Simulation summary

We ran r²SCAN+SOC on the SrCa<sub>2</sub>Zn<sub>2</sub>Si<sub>2</sub> (11-20) surface (R-3m) (film thickness 4.2 Å) and found that its work function is 2.9 eV.
We ran HSE06 on a substitutional lutetium impurity at the yttrium site (Lu<sub>Y</sub>) (site 2 of 2) in SrY<sub>4</sub>Se<sub>5</sub> (R-3m) (6.25% Lu-doped) and found that its DOS near E<sub>F</sub> (about ±0.4 eV) is 0.349 states/eV per atom.
When Ti<sub>2</sub>Pt<sub>9</sub>In (P4/mmm) is calculated with r²SCAN, the a-axis length is 3.949 Å and the cell length c is 11.86 Å.
When W substituting for Cr in MoCr4Pt (F-43m) (1 in 16) is calculated with optB88-vdW, the DOS near E<sub>F</sub> (about ±0.4 eV) is 0.960 states/eV per atom.
We ran PBEsol on Zn substituting for Ga in In3GaBi4 (P-43m) (1 in 4) and found that its ΔE<sub>sub</sub> is 0.2 eV.
When the BaRh<sub>2</sub>Si<sub>2</sub> (0 1 0) surface (P2<sub>1</sub>/c) (film thickness 10.0 Å) is calculated with r²SCAN, the DOS near E<sub>F</sub> (about ±0.2 eV) is 0.455 states/eV per atom.
When a substitutional scandium impurity at the hafnium site (Sc<sub>Hf</sub>) in CsRbAg<sub>2</sub>HfSe<sub>4</sub> (P2) (1-in-4 replacement) is calculated with r²SCAN, the ΔE<sub>sub</sub> is 0.6 eV.
When a substitutional germanium impurity at the sulfur site (Ge<sub>S</sub>) in chalcopyrite AgAlS<sub>2</sub> (I-42d) (1-in-16 replacement) is calculated with HSE06 (remark: doubtful), the calculated largest energy gap near the Fermi level is 1.139 eV. Experiment gives undoped AgAlS2 (I-42d) a band gap of 3.13 eV (single crystal, room-temperature gap).
We ran HSE06 on the YGeS (1 0 1) surface (P4/nmm) (film thickness 17.2 Å) (remark: doubtful) and found that its DOS near E<sub>F</sub> (about ±0.2 eV) is 0.221 states/eV per atom.
When a neutral germanium vacancy (V<sub>Ge</sub>) (10-fold site) in Ta<sub>10</sub>Ge<sub>5</sub>Si (F222) (32-atom supercell) is calculated with r²SCAN-L, the DOS near E<sub>F</sub> (about ±0.4 eV) is 0.351 states/eV per atom.
When InGaAs2 (P-4m2) is calculated with PET-MAD-S 1.6 (machine-learned potential), the atomic volume is 26 Å^3/atom.
When the chalcopyrite MgSnSb<sub>2</sub> (1 1 0) surface (film thickness 9.2 Å) is calculated with SCAN (remark: doubtful: it includes the strain energy of another functional's geometry), the γ<sub>surf</sub> is 0.5 J/m².
When a neutral iron vacancy (V<sub>Fe</sub>) (next to 2 Fe, 6 Ga and 3 Mo) in MoFeGa (P-62m) (27-atom supercell) is calculated with optPBE-vdW, the DOS near E<sub>F</sub> (about ±0.4 eV) is 0.696 states/eV per atom, the spin polarization near the Fermi level is 0.52 %, the total magnetic moment per cell is 1.181 μB and the maximum local spin moment is 0.377 μB.
When Ba<sub>5</sub>Nb<sub>4</sub>O<sub>15</sub> (P-3m1) is calculated with HSE06 (remark: doubtful: it includes the strain energy of another functional's geometry), the formation energy from the elements is -3.1 eV per atom.
When the NpAl<sub>4</sub> (1 0 0) surface (Imma) (film thickness 4.4 Å) is calculated with r²SCAN (remark: not the ground state; doubtful), the magnetization M is 0.9 μB/atom.
When the Au<sub>3</sub>Cu<sub>2</sub> (0 0 1) surface (Immm) (film thickness 22.5 Å) is calculated with r²SCAN, the DOS near E<sub>F</sub> (about ±0.2 eV) is 0.275 states/eV per atom.
We ran r²SCAN on La4Sb3Bi (I4/mmm) and found that its a-axis length is 6.585 Å, its cell length c is 13.17 Å, its D<sub>calc</sub> is 6.572 g/cm³, its average nearest-neighbour interatomic distance is 3.282 Å and its average distance between La and its 6 nearest neighbours is 3.292 Å.
We ran PBEsol on a neutral Ca vacancy in SrCaRu2Ge2 (P4mm) (24-atom cell, from the pure elements) and found that its formation enthalpy is 2.5 eV.
We ran PET-OMAD-S (machine-learned potential) on a neutral sulfur vacancy (V<sub>S</sub>) (site 2 of 2) in Cd<sub>5</sub>ZnS<sub>2</sub>Te<sub>4</sub> (Pm) (24-atom cell, chemical potentials of the pure elements) and found that its formation enthalpy is 2.5 eV.
When Sr substituting for Na in Cs2NaLi3As2 (Pm) (1 in 4) is calculated with r²SCAN, the ΔE<sub>sub</sub> is 0.2 eV.
We ran WC on the NbNi<sub>2</sub>Al<sub>3</sub> (1 1 0) surface (P4/mmm) (film thickness 8.1 Å) and found that its γ<sub>surf</sub> is 2.0 J/m².
We ran BEEF-vdW on the YNbSi (0 0 1) surface (I4/mmm) (film thickness 15.5 Å) (remark: doubtful: it includes the strain energy of another functional's geometry) and found that its γ<sub>surf</sub> is 0.9 J/m².
We ran HSE06 on Al<sub>2</sub>Te<sub>2</sub>Se (I4<sub>1</sub>md) and found that its calculated electronic band gap is 2.4 eV.
We ran r²SCAN on a neutral Ba-on-Pd antisite in BaPdP (P-6m2) (24-atom cell) and found that its mean outward NN displacement Δr around the defect is 0.372 Å and its greatest distance moved by any host atom is 0.372 Å.
When a substitutional beryllium impurity at the indium site (Be<sub>In</sub>) in monoclinic In<sub>2</sub>Ge<sub>2</sub>O<sub>7</sub> (1-in-6 replacement) is calculated with r²SCAN, the ΔE<sub>sub</sub> is 1.5 eV.
We ran HISS on the Rh<sub>2</sub>NiAl (1 1 0) surface (Fm-3m) (film thickness 6.2 Å) (remark: doubtful: it includes the strain energy of another functional's geometry) and found that its γ<sub>surf</sub> is 1.8 J/m².
We ran r²SCAN+D4 on a 2D form of LaAt<sub>3</sub> (Cmcm) (1L nanosheet) and found that its EA is 3.6 eV.
When the (11-20) surface of Pb3CdTe4 (R-3m) (9.0 Å film) is calculated with MACE-MPA-0 (machine-learned potential), the γ<sub>surf</sub> is 0.1 J/m².
When a substitutional lithium impurity at the copper site (Li<sub>Cu</sub>) in ScCu<sub>4</sub>Sn (F-43m) (1-in-16 replacement) is calculated with PBEsol, the DOS near E<sub>F</sub> (about ±0.4 eV) is 0.566 states/eV per atom.
When MgZrGa<sub>6</sub> (P4/mmm) is calculated with r²SCAN, the a-axis length is 5.846 Å and the cell length c is 4.022 Å.
When IrNi<sub>4</sub> (I4/m) is calculated with optPBE-vdW, the DOS near E<sub>F</sub> (about ±0.2 eV) is 1.754 states/eV per atom, the spin polarization near the Fermi level is 0.26 % and the maximum local spin moment is 0.206 μB.
When the Ni<sub>6</sub>Ga<sub>8</sub>Al (10-11) surface (R-3) (film thickness 11.1 Å) is calculated with PBEsol, the γ<sub>surf</sub> is 1.8 J/m².